Calculations on InOsBa₂O₆ in Fm-3m with HSEsol (remark: not the ground state) yield a volume per atom of 13 Å3/atom.

Calculations on AlYSi in P4/nmm with DFT (r2SCAN) yield a ρ of 4.086 g/cm³, a mean nearest-neighbour distance of 2.756 Å, a lattice parameter along the a axis of 4.028 Å, a cell parameter along the c axis of 7.213 Å and an average distance from the Y site to its 9 nearest neighbors of 3.061 Å.

With DFT (LDA), we obtain for SnCdCu₂Se₃Te in Cm (remark: without LO-TO splitting) a highest Γ-point phonon frequency of 220 cm⁻¹.

With mBEEF, we obtain for AlCuNiTa in F-43m a formation enthalpy of -0.3 eV atom⁻¹.

With PET-OMat-S (machine-learned potential), we obtain for RhSi2 in Fm-3m a volume per atom of 15 Å3/atom.

With DFT (r2SCAN), we obtain for YGaInP₃ in P6₃mc a formation enthalpy of -0.6 eV atom⁻¹.

With DFT (PBEsol), we obtain for AgLi₃Sr₄As₄ in Imm2 (remark: doubtful) an average high-frequency dielectric constant of 10.09 and a n_avg (long-wavelength limit, mean over directions) of 3.177.

Calculations on Hf₂SiN in Immm with DFT (PBEsol) yield a polycrystalline shear wave velocity of 1.998 km/s and an elastic Debye temperature θD of 272.6 K.

With DFT (LDA), we obtain for W₂Ti₂N₃ in I4/mmm a density of states within about 0.2 eV of the Fermi energy of 0.345 states/eV per atom.

With DFT (PBEsol), we obtain for ScYLa₂O₆ in P-6m2 an ε(0) of 21.

With DFT (PBEsol), we obtain for Ta₂WNbSi₄ in Pmm2 (remark: doubtful: it relaxed to a cell whose proportions differ from the given one's by over 8%) a calculated electronic band gap of 0.0 eV.

With DFT (PBEsol), we obtain for Ga₃AlZn₂O₈ in R-3m a vL (polycrystal) of 7.267 km/s, a polycrystalline shear wave velocity of 3.871 km/s and an elastic Debye temperature θD of 595.0 K.

Calculations on Sn₃Ag₂ in P-3m1 (at the lattice parameters of Ag₂In₃) with DFT (r2SCAN) yield a wavenumber of the lowest-lying optical phonon at the Brillouin zone centre (negative if imaginary) of 37.15 cm⁻¹.

With optB86b-vdW, we obtain for B19 PtNb (+1.6% strain applied along the [001] axis) a wavenumber of the lowest-lying optical phonon at the Brillouin zone centre (negative if imaginary) of 90.12 cm⁻¹.

Calculations on Cu₃MgB in Pm-3m with MACE-MPA-0 (machine-learned potential) yield a wavenumber of the lowest-lying optical phonon at the Brillouin zone centre (negative if imaginary) of 36.37 cm⁻¹.

Calculations on Pt₄VMnMo₂ in Cmmm (at the lattice parameters of Ta₂MnVPt₄) with DFT (r2SCAN) (remark: doubtful) yield a density of states within about 0.2 eV of the Fermi energy of 0.633 states/eV per atom, a spin polarization near the Fermi level of -7.14 % and a max. atomic spin moment ms of 3.795 μ_B.

With DFT (LDA), we obtain for GeSbS₃ in R-3 a volume per atom of 22 Å3/atom.

With DFT (LDA), we obtain for AuAg₅ in Pmmm a density of states within about 0.2 eV of the Fermi energy of 0.242 states/eV per atom.

Calculations on ordered BeSe₀.₅Te₀.₅ in I-42d ((100) biaxial strain, ε = +1.5%) with DFT (r2SCAN) yield an energy difference ΔE with respect to the unstrained lattice of 3.401 meV per atom and a direction-averaged in-plane stress σip (positive for tension) of 1.794 GPa.

Calculations on InMn in P6/mmm (-2% strain applied along the [11-20] axis) with DFT (PBEsol) (remark: without LO-TO splitting) yield a highest Γ-point phonon frequency of 264 cm⁻¹.

Calculations on CoRh₃ in Pm-3m with r2SCAN+SOC yield a magnetization M of 1.0 μ_B/atom.

With DFT (r2SCAN), we obtain for Mg5NiO6 in C2/m (remark: doubtful) a CBM effective mass of 4.66 m0.

With DFT (PBEsol), we obtain for InHg₂CuSe₄ in I-42m a shear modulus (VRH average) of 17.98 GPa, a modulus of elasticity (Hill average) of 48.79 GPa, a C11 of 69.58 GPa, a C12 of 49.69 GPa, a C13 of 50.36 GPa and a C33 of 72.23 GPa.

Calculations on B₂Al₂PAs₃ in Cm with PET-OMat-S+D3(BJ) (machine-learned potential) yield an elastic Debye temperature θD of 510.3 K.

With hybrid DFT (HSE06), we obtain for InAgMg₂Te₄ in I-42m a CBM effective mass of 0.16 m0.

Calculations on WZnSe₄ in C2/c with SOGGA yield a calculated electronic band gap of 0.0 eV.

With MACE-MPA-0 (machine-learned potential), we obtain for HfCu₂Ba₂Se₄S in Cm a polycrystalline shear wave velocity of 1.899 km/s and an elastic Debye temperature θD of 214.8 K.

With DFT (r2SCAN), we obtain for FeSbO4 in Cmmm a magnetization M of 0.8 μ_B/atom.

Calculations on scheelite-type VYO₄ with DFT (r2SCAN) (remark: without LO-TO splitting) yield a highest Γ-point phonon frequency of 846 cm⁻¹. When it is measured, the highest zone-centre phonon is 829 cm⁻¹ (Raman).

With hybrid DFT (HSE06), we obtain for HfTaN in Cmmm a calculated electronic band gap of 0.0 eV.

With DD-r2SCANH, we obtain for HfBaSe₃ in P-1 a calculated smallest direct gap of 1.108 eV.

With PET-OMAD-S (machine-learned potential), we obtain for HP3-SiS₂ a C44 of 30.78 GPa, a Poisson's ratio (Voigt–Reuss–Hill average) of 0.240, a vL (polycrystal) of 4.317 km/s, a polycrystalline shear wave velocity of 2.523 km/s and an elastic Debye temperature θD of 298.4 K.